DFT results

HSE06 predicts that tetragonal lithium indium oxide has a calculated smallest valence-to-conduction band separation at the same k-point of 4.11 eV and a calculated band gap including spin-orbit coupling of 3.39 eV. Experimentally, it has a band gap of 4.0 eV (tetragonal, powder, UV-vis diffuse reflectance). HSE06 gives changchengite (BiIrS) a calculated smallest valence-to-conduction band separation at the same k-point of 1.80 eV, a mass density of 12.39 g/cc and a ΔE vs. competing phases of -27 meV/atom. Experiment gives it a density of 12.41 g/cm³ (pyrite type, 298 K, ordered, X-ray density). HSE06 predicts that orthorhombic GdMn$_2$O$_5$ has a calculated smallest valence-to-conduction band separation at the same k-point of 3.09 eV. PBE0 predicts that Ba3La8AgF32 [P1] has a calculated smallest valence-to-conduction band separation at the same k-point of 4.03 eV, a mass density of 5.72 g/cc and a ΔE vs. competing phases of 41 meV/atom. HSE06+D3 predicts that Mo7TeF48 [Immm] has a calculated smallest valence-to-conduction band separation at the same k-point of 6.14 eV, a mass density of 2.83 g/cc and a ΔE vs. competing phases of 21 meV/atom. HSE06 gives ZnBeO$_2$ [Pna2$_1$] a calculated smallest valence-to-conduction band separation at the same k-point of 4.77 eV. HSE06 predicts that KBa$_2$As$_5$ [Cmc2$_1$] has a calculated smallest valence-to-conduction band separation at the same k-point of 1.16 eV and a calculated band gap including spin-orbit coupling of 0.73 eV. HSE06 predicts that cubic GeTe [Fm-3m] has a calculated smallest valence-to-conduction band separation at the same k-point of 0.42 eV. r²SCANh gives AlVW2O8 [P2/c] a calculated smallest valence-to-conduction band separation at the same k-point of 1.64 eV, a calculated band gap including spin-orbit coupling of 1.49 eV, a mass density of 7.81 g/cc and a ΔE vs. competing phases of 53 meV/atom. HSE06 predicts that Rb$_3$NaW$_2$O$_8$ [P-3m1] has a calculated smallest valence-to-conduction band separation at the same k-point of 6.64 eV. HSE06 gives AgZn$_2$InTe$_4$ [I-42m] a calculated smallest valence-to-conduction band separation at the same k-point of 1.52 eV and a calculated band gap including spin-orbit coupling of 1.24 eV. HSE06 gives Sr3Lu4O9 [R3] a calculated smallest valence-to-conduction band separation at the same k-point of 4.74 eV.